Calculated properties

[r2SCAN+rVV10] B2 ZrRh, using the CuZr cell parameters: density of states within about 0.2 eV of the Fermi energy = 0.894 states/eV per atom, average Fermi velocity = 5.817 10⁵ m/s
[MACE-MPA-0 (machine-learned potential)] Pd4GeSi in P-6, No. 174, biaxial ε_∥ = -2.25%, (0001) plane: E_strained − E_unstrained = 7.163 meV/atom, mean in-plane stress (negative in compression) = -3.482 GPa
[DFT (PBEsol)] MgCaS2 in P4/mmm, No. 123: frequency of the lowest Γ-point optical mode (negative values denote imaginary frequencies) = 113.7 cm-1
[DFT (r2SCAN)] AlFe2V in Fm-3m, No. 225, uniaxial [001] strain of -3%: frequency of the lowest Γ-point optical mode (negative values denote imaginary frequencies) = 253.7 cm-1
[DFT (PBE)] Zr3NbO8 in R-3m, No. 166 (remark: doubtful): density of states within about 0.4 eV of the Fermi energy = 0.320 states/eV per atom
[DFT (PBEsol)] PbSiCSn in Pmn21, No. 31: density = 7.637 g/cc, ⟨d_NN⟩ = 2.284 angstrom, a = 3.177 angstrom, lattice parameter b = 9.496 angstrom, unit-cell edge length c = 5.275 angstrom, average first-shell bond length around the Pb site = 3.015 angstrom
[HSE06@PBE] orthorhombic NbKO3: calculated VBM–CBM gap = 3.8 eV
[RPBE] L12 Fe3Ge: volume per atom = 13 Å³ per atom; vs lab value: Fe3Ge (P63/mmc): volume = 12.21 Å³/atom (diffraction)
[DFT (PBE)] Cd6ZnSTe6 in Cm: calculated VBM–CBM gap = 0.7 eV
[revTPSS] MoWTaAs3 in Amm2, No. 38: density of states within about 0.2 eV of the Fermi energy = 0.511 states/eV per atom
[DFT (PBEsol)] TeSe3 in P4/mmm, -0.8% uniaxial strain along [001]: volume per atom = 24 Å³ per atom
[PET-OMAD-S (machine-learned potential)] Sn3Ge3Si2 in Pmm2, No. 25: Θ_D (elastic) = 258.4 K
[MACE-MPA-0 (machine-learned potential)] Sc2Li2SiGe3O12 in P1, No. 1: frequency of the lowest Γ-point optical mode (negative values denote imaginary frequencies) = 74.93 cm-1
[PET-OMat-S (machine-learned potential)] Co4Ir2MoW in Amm2, No. 38, +3.6% [001]/[100] shear strain: E_strained − E_unstrained = 6.323 meV/atom, τ = 4.377 GPa
[MS2] W3Ta in R-3m, No. 166: density of states within about 0.4 eV of the Fermi energy = 1.021 states/eV per atom
[DFT (PBEsol)] CoAuSn8 in C222: density = 8.642 g/cc, ⟨d_NN⟩ = 2.686 angstrom, a = 6.409 angstrom, lattice parameter b = 11.31 angstrom, unit-cell edge length c = 6.391 angstrom, mean distance d_avg of the 8 nearest atoms from the Co site = 2.669 angstrom
[DFT (PBE)] Nb2O5 in Pbam, No. 55, biaxial ε_∥ = -1.5%, (001) plane: E_strained − E_unstrained = 1.996 meV/atom, mean in-plane stress (negative in compression) = -1.156 GPa
[DFT (PBEsol)] SnGeSeTe in P4mm, No. 99, uniaxial [100] strain of +1.5%: E_strained − E_unstrained = 0.900 meV/atom, uniaxial stress (tension positive) = 0.721 GPa
[PET-OMat-S (machine-learned potential)] CuNa2LiTe2 in P-6m2, No. 187: ΔE_f = -0.7 eV per atom
[HSE06@PBE] SnHfCs4Cl12 in R-3m, No. 166, biaxial ε_∥ = +3%, (10-10) plane: calculated smallest valence-to-conduction band gap at the same k-point = 4.321 eV
[DFT (LDA)] HgSiS3, nanosheet: density of states at the Fermi level = 0.353 states/eV per atom
[PBE+D3(BJ)] GaInS2 in P-6m2, No. 187, biaxial ε_∥ = +3%, (0001) plane: calculated VBM–CBM gap = 0.5 eV
[MS2] AlRu in P213, No. 198: density of states within about 0.2 eV of the Fermi energy = 0.731 states/eV per atom
[DFT (PBEsol)] HgCd2BeTe4 in Pm, No. 6: calculated smallest valence-to-conduction band gap at the same k-point = 0.473 eV
[DFT (PBE)] TaW2 in Fmmm, +1.5% biaxial strain in the (001) plane (remark: without LO-TO splitting): highest optical phonon frequency at Γ = 188 cm-1
[DFT (PBE)] Nb2TaC3 in P-6m2, No. 187: density of states within about 0.4 eV of the Fermi energy = 0.424 states/eV per atom
[DFT (LDA)] WNbS3Te in P3m1, No. 156, biaxial ε_∥ = -3%, (0001) plane: calculated VBM–CBM gap = 0.0 eV
[DFT (PBEsol)] WNbCsO6 in Imma, No. 74, biaxial ε_∥ = +3%, (100) plane: longest center-to-vertex distance in the Cs coordination polyhedron = 3.855 angstrom, out-of-plane strain normal to (100) = -1.230 %
[DFT (PBE)] RuTiSi in Pnma, No. 62, +3% [001]/[010] shear strain: density of states within about 0.4 eV of the Fermi energy = 0.612 states/eV per atom, E_strained − E_unstrained = 4.225 meV/atom, τ = 3.040 GPa
[DFT (PBE)] WNbSi4 in Cmmm, No. 65 (remark: doubtful: it includes the strain energy of another functional's geometry): ΔE_f = -0.4 eV per atom
[DFT (r2SCAN)] TiHfS4 in I-4m2, No. 119, biaxial ε_∥ = +0.5%, (100) plane: volume per atom = 22 Å³ per atom
[r2SCAN+rVV10] PtZrSb2Br2 in Pm, No. 6: density of states within about 0.2 eV of the Fermi energy = 0.351 states/eV per atom